| crystal | space group | system | theory | remark | result | experiment |
|---|---|---|---|---|---|---|
| tetragonal Au₃PdSc₂ | P4mm | - | TM | - | volume 17.7 Å³/atom | - |
| PdAl2F6 | Fm-3m | - | DFT-r2SCAN | - | mean distance to the nearest neighbour 2.150 Å | - |
| trigonal Al₂GaBN₄ | P3m1 | - | DFT-PBEsol | - | hole mass (harmonic mean over directions) 0.770 m_e; shear modulus (Hill average) 92.51 GPa; Young's modulus (Hill average) 243.1 GPa; elastic constant C11 325.0 GPa; elastic constant C12 197.2 GPa | - |
| rhombohedral ordered Mg₀.₄Cd₀.₆S | R3m | +1.5% biaxial strain in the (0001) plane, other dimensions held | AM05 | - | energy relative to the unstrained cell 4.402 meV/atom; mean in-plane stress, positive in tension 1.861 GPa | - |
| MgGeSe2 | P-3m1 | - | PET-OMAD-S (machine-learned potential) | without LO-TO splitting | highest zone-center phonon 270 cm-1 | - |
| rhombohedral Sn₄MgSe₅ | R3̄m | -0.5% biaxial strain in the (0001) plane | DFT-PBEsol | without LO-TO splitting | highest zone-center phonon 229 cm-1 | - |
| tetragonal PtCu | P4/mmm | - | DFT-HSE06 | - | volume 13.6 Å³/atom | - |
| fluorite-type SrCl2 | Fm-3m | -3% biaxial strain in the (001) plane | DFT-PBEsol | - | theoretical smallest direct gap 5.166 eV | unstrained SrCl2 (Fm-3m): band gap = 7.5 eV (Cl K and L2) |
| Mg6SnO8 | Fm-3m | - | PBEsol+D3(BJ) | - | shear modulus (Hill average) 102.9 GPa; Young's modulus (Hill average) 248.7 GPa; elastic constant C11 252.2 GPa; elastic constant C12 86.82 GPa; elastic constant C44 119.2 GPa | - |
| LiTiIrSn | F-43m | - | DFT (LDA) | - | hole mass (harmonic mean over directions) 0.798 m_e; shear modulus (Hill average) 78.68 GPa; Young's modulus (Hill average) 205.1 GPa; elastic constant C11 240.7 GPa; elastic constant C12 140.8 GPa | - |
| monoclinic Na₂K₂GeO₄ | C2/m | on the lattice of K2Na2SnO4 | r2SCAN+D3(BJ) | - | lowest optical phonon at the zone centre (negative if imaginary) -243.2 cm⁻¹ | - |
| monoclinic Nb₂MgO₆ | C2/m | - | DFT-r2SCAN | - | mean distance from the Nb site to its 5 nearest neighbours 1.960 Å | - |